Computed values

When ZrTiGe2Se2 in No. 99 is calculated with r2SCAN, the V/N is 18.2 Å³/atom.
We ran r2SCAN on Hg2InAlCl4 in No. 8 and found that its me* is 0.67 m_0.
When Ga4SiC4 in No. 186 (+1.5% biaxial strain in the (0001) plane, other dimensions held) is calculated with r2SCAN, the direction-averaged hole mass mh (harmonic mean) is 0.461 m_0 and the half-trace of the in-plane stress tensor (compression negative) is 6.667 GPa.
We ran GW (G₀W₀@HSE06) on Sn4SeS3 in No. 8 (Cm order with 50% unlike pairs) and found that its theoretical band-gap energy is 0.70 eV. As measured, SnS0.75Se0.25 (alloy, orthorhombic, Pnma) has a smallest direct gap of 1.2 eV (film, UV-Vis transmission).
When AgCuAl4 in No. 12 is calculated with PET-OMat-S (machine-learned potential), the compression modulus is 85 GPa.
We ran r2SCAN on Hf7Mn2 in No. 12 and found that its average first-shell bond length around the Hf site is 3.098 angstrom.
We ran r2SCAN on tetragonal tungsten trioxide in No. 129 (+4.5% shear strain between [100] and [001]) (remark: doubtful) and found that its me* is 0.27 m_0. In experiments on unstrained WO3 (P21/c), the electron mass is 0.9 m_e (298 K, approximate value).
When SbS2H in No. 160 is calculated with r2SCAN (remark: doubtful: it includes the strain energy of another functional's geometry), the formation energy per atom is 0.49 eV/atom.